Calculated properties

With r2SCAN+U, we obtain for MgCoF6 (#12) a formation energy of -2.51 eV/atom.
With DFT-PBEsol, we obtain for thiospinel CuTi2S4(311) a surface energy of 0.73 J/m2.
With r2SCAN+rVV10, we obtain for rock-salt SnTe (Fm-3m) a magnetic moment of 0.00 μB/atom.
Calculations on MgSnP2 (#122) with AFQMC on cohesion (with the RPA's size correction) yield a cohesive energy by AFQMC of 3.432 eV per atom and a share of the cohesive energy that comes from correlation of 47 %.
Calculations on Li4InF7 (#2) with DFT-r2SCAN yield a formation energy of -2.96 eV/atom.
With diffusion Monte Carlo on cohesion (with LDA's fixed nodes, against r2SCAN), we obtain for BaSc2F8 (#5) a correction by diffusion Monte Carlo to the cohesive energy of 0.00 eV per atom.
With DFT-HSE06, we obtain for InGeSe (R-3m) a calculated least direct gap of 0.75 eV.
With DFT-r2SCAN, we obtain for CuBe2GaS4 (#121) a volume of 16.4 Å³/atom.
Calculations on Li2CaSiS4 (#121) with DFT-r2SCAN yield a formation energy of -1.52 eV/atom.
Calculations on Sc2TeSe2 (C2/m) with DFT-r2SCAN yield a shear modulus of 32 GPa and a Young's modulus of 78 GPa.
Calculations on Sr2Bi (#139) with rev-vdW-DF2 yield a magnetic moment of 0.00 μB/atom.
Calculations on the (11-22) surface of ZrTi2 (P6/mmm) with DFT-r2SCAN yield a surface energy of 1.92 J/m2.
With DFT-r2SCAN, we obtain for Rb2SrCl4(110) (#55) a surface energy of 0.22 J/m2.
With DFT-r2SCAN, we obtain for cubic Mg3P2 a formation energy of -0.82 eV/atom. In experiments on Mg3P2 (Ia-3), the formation enthalpy is -466 kJ/mol (cubic).
With DFT-r2SCAN, we obtain for MnGaAl2 (#139) a formation energy of -0.18 eV/atom.
Calculations on Mg2SeS (P-4m2) with r2SCAN's harmonic phonons, and in part a learned potential's expansion of a structure that it relaxed and DFT didn't yield a zero-point shift of the gap, with r2SCAN's phonons of -231 meV, a shift of the gap at 300 K from the static crystal's, with r2SCAN's phonons of -414 meV and a change of the gap with temperature near 300 K, with r2SCAN's phonons of -0.944 meV/K.
Calculations on ThFeCo4(20-21) (#187) with DFT-r2SCAN yield a surface energy of 1.99 J/m2.
With PBEsol+DMFT at 600 K with a fixed double counting, we obtain for Ta6Mo5Mn (#71) a magnetic ions' share of the states at the poorer edge of the gap by DMFT, taken as 0 if there is no gap or a wide band sets it of 0.00 %.
With r2SCAN+rVV10, we obtain for 2H-MoS2 a magnetic moment of 0.00 μB/atom.
Calculations on LaPdCuSi2 (#119) with DFT-r2SCAN yield a magnetic moment of 0.00 μB/atom.
Calculations on CoThI (P-3m1) with r2SCAN+rVV10 yield a volume of 27.4 Å³/atom.
Calculations on WRh8 (#139) with DFT-r2SCAN yield a density of 13.36 g/cm³, an energy above competing phases of -15 meV/atom, a cohesive energy of 5.87 eV/atom and a states at Fermi level of 0.96 per eV per atom.
Calculations on Sr5Bi2O2 (#123) with the RPA on the bulk modulus (on r2SCAN's orbitals) yield a bulk modulus by the RPA of 48.5 GPa.
Calculations on Al2SiSe (#122) with AFQMC on cohesion (with the RPA's size correction) yield a cohesive energy by AFQMC of 4.02 eV per atom and a share of the cohesive energy that comes from correlation of 37 %.
With PBEsol+DMFT at 600 K, paramagnetic, we obtain for Mg4VO5 (#12) (double counting: following, bands: pbesol, kelvin: 600) a gap of the paramagnet by DMFT of 3.06 eV, a paramagnet's largest lasting local moment along one axis by DMFT of 2.91 μB and a largest instantaneous local moment along one axis by DMFT of 2.98 μB.
Calculations on Li2InAlS4 (#82) with DFT-r2SCAN yield a bulk modulus of 45 GPa.
Calculations on PbAs2O6 (#162) with AFQMC on cohesion (against r2SCAN) yield a correction by AFQMC to the cohesive energy of 0.09 eV per atom.
With DFT-r2SCAN, we obtain for tetragonal Mo2N(100) a surface energy of 2.02 J/m2.
With r2SCAN+rVV10, we obtain for α-AgSbS2 (#15) a volume of 23.2 Å³/atom. Measurements on it find a volume of 23.17 Å³/atom (diffraction).
With DFT-r2SCAN, we obtain for Co13Pt3 (#38) a magnetic moment of 1.57 μB/atom.
With DFT-r2SCAN, we obtain for MgMoO4(111) (#2) a surface energy of 0.75 J/m2.
Calculations on Rb3Au7 (#65) (NM calculation) with DFT-r2SCAN yield a formation energy of -0.31 eV/atom.